crystal, space group, case, functional, remark, result, measured
tetragonal IrNiO4, "I4_1md, No. 109", "sulfur-on-oxygen substitution (S_O) (next to 2 Ir and 1 Ni), on 1 of 16 sublattice sites", r2SCAN meta-GGA, -, lattice constant c 6.189 Å; mean distance from the doped site to its 3 nearest neighbours 2.115 Å; change in volume per atom 5.075 %, -
trigonal Cr2Nb2C3Si, "P3m1, No. 156", "manganese-on-chromium substitution (Mn_Cr) (site 2 of 4), 8.33% Mn substitution", r2SCAN meta-GGA, -, lattice constant a 3.084 Å; lattice constant c 22.23 Å; mean distance from the doped site to its 6 nearest neighbours 2.138 Å; change in volume per atom -0.043 %, -
MoNi3, Pmmn, -, r2SCAN meta-GGA, -, volume 11.5 Å³ per atom, volume 11.90 Å³/atom (diffraction)
Ru3NiAl6, Amm2, "neutral Al vacancy (site 2 of 6), 30-atom cell", r2SCAN meta-GGA, "doubtful: the average over energy may be far from the value at the Fermi level itself, and can even change the other way", density of states within about 0.4 eV of the Fermi level 0.339 states/eV per atom, -
tetragonal ordered Ga0.4Al0.6P, "I-4m2, No. 119", "germanium-on-phosphorus substitution (Ge_P) (site 1 of 3), on 1 of 25 sublattice sites", optB88-vdW, doubtful: it includes the strain energy of another functional's geometry, substitution energy 2.13 eV, -
RbLiCl2, Cmcm, "(100) surface, 6.1 Å film", HSEsol, doubtful: it includes the strain energy of another functional's geometry, surface energy 0.27 J/m², -
hexagonal Fe4ZnGaC2, "P-6m2, No. 187", -, r2SCAN meta-GGA, -, density of states within about 0.4 eV of the Fermi level 0.495 states/eV per atom; spin polarisation near the Fermi level -46.02 %; largest spin moment on one atom 1.718 μB, -
tetragonal VMo2B2, "P4/mbm, No. 127", -, PET-OMAD-S (machine-learned potential), -, formation energy -0.62 eV per atom, -
La2BiTe, I41/amd, "(110) surface, 9.2 Å film", HSE06 hybrid DFT, -, calculated band gap 0.00 eV, -
monoclinic La3MnRu5Sb6, "P2, No. 3", well-separated dopants, PET-OMat-S (machine-learned potential), "doubtful: the cell, or its vacuum, may be too small for this result", interaction energy of the pair (negative for attraction) 0.291 eV, -
orthorhombic SrMg2Pt(001), "Cmcm, No. 63", slab thickness = 4.1 Å, r2SCAN+SOC, -, density of states within about 0.2 eV of the Fermi level 0.454 states/eV per atom, -
orthorhombic perovskite lanthanum indate, -, "lutetium-on-lanthanum substitution (Lu_La), on 1 of 8 sublattice sites", HISS, -, calculated widest gap near the Fermi level 5.277 eV; calculated gap between filled and empty levels 5.277 eV, -
orthorhombic La3Bi7, "Cmmm, No. 65", -, r2SCAN meta-GGA, -, lattice constant a 4.895 Å; lattice constant b 26.88 Å; lattice constant c 4.870 Å; density 9.743 g/cm³; mean distance to the nearest neighbour 3.412 Å; shortest distance between two atoms 3.378 Å, -
trigonal Ba3MgTaNbO9, "P3m1, No. 156", "neutral barium vacancy (V_Ba) (site 3 of 3), 30-atom supercell", r2SCAN meta-GGA, -, net spin moment of the cell 2 μB; largest spin moment on one atom 0.386 μB, -
tetragonal Sc4SiTe3(100), "I4/mmm, No. 139", slab thickness = 14.2 Å, GAM, -, density of states within about 0.2 eV of the Fermi level 0.594 states/eV per atom, -
Mn5Si3-type Zr5Si3, P63/mcm, "Pt substituting for Si, 1 in 12", DFT (PBEsol), -, substitution energy 0.70 eV, -
hexagonal Y3IrNi2Al3, "P-62m, No. 189", -, r2SCAN meta-GGA, -, lattice constant a 6.959 Å; lattice constant c 3.989 Å; density 6.525 g/cm³; mean distance to the nearest neighbour 2.714 Å; mean distance from Ni to its 9 nearest neighbours 2.829 Å, -
Al5GaS6, Cm, -, PBEsol+D3(BJ), doubtful: it includes the strain energy of another functional's geometry, formation energy -0.85 eV per atom, -
trigonal In6As5P, "P31m, No. 157", -, r2SCAN+D3(BJ), -, calculated band gap 0.28 eV, -
monoclinic Ca3Ga5, "P2_1/m, No. 11", "silicon-on-gallium substitution (Si_Ga) (site 1 of 3), on 1 of 20 sublattice sites", N12, -, density of states within about 0.4 eV of the Fermi level 0.377 states/eV per atom, -
MgCd3Zn2S6, P31m, -, MACE-MPA-0+D3(BJ) (machine-learned potential), -, bulk modulus 63 GPa, -
CoBr2, P-3m1, "sheet, 2 layers", LDA+U, -, electron affinity 4.83 eV, -
orthorhombic Nb4Mo3Fe, "Pmmm, No. 47", -, DFT (PBEsol), -, density of states within about 0.4 eV of the Fermi level 0.716 states/eV per atom; spin polarisation near the Fermi level 6.98 %; largest spin moment on one atom 0.559 μB, -
orthorhombic Hf4Zr2C3N3, "Pmm2, No. 25", -, r2SCAN+SOC, -, density of states within about 0.4 eV of the Fermi level 0.237 states/eV per atom, -
monoclinic GaAl2Te3, "C2/m, No. 12", -, rVV10, -, hole mass (harmonic mean over directions) 0.312 m_e; shear modulus (Hill average) 13.76 GPa; Young's modulus (Hill average) 34.64 GPa; Poisson's ratio (Hill average) 0.259, -
Al2PSb, R3m, "(11-20) surface, 4.1 Å film", HSE06 hybrid DFT, -, ionization potential 5.99 eV, -
Rb2RuI6, Fm-3m, "(111) surface, 19.1 Å film", r2SCAN meta-GGA, -, work function 5.46 eV, -
monoclinic MgSn2Pb2Se5, "Cm, No. 8", -, HSE06 hybrid DFT, -, calculated band gap 0.70 eV, -
Ti4C3As, C2/m, -, GFN1-xTB (tight binding), -, volume 10.8 Å³ per atom, -
orthorhombic V3Fe4Ga, "Pmmm, No. 47", -, DFT (PBEsol), -, bulk modulus 242 GPa, -
monoclinic Sn3Ge4S3Se4, "Cm, No. 8", "lithium-on-germanium substitution (Li_Ge) (site 2 of 4), on 1 of 12 sublattice sites", HSE06 hybrid DFT, doubtful: it includes the strain energy of another functional's geometry, substitution energy -2.12 eV, -
cubic HfCrFeAl, "F-43m, No. 216", "neutral aluminum antisite on the hafnium site (Al_Hf), 32-atom supercell", SCAN+rVV10, doubtful, net spin moment of the cell 23 μB; largest spin moment on one atom 3.485 μB, -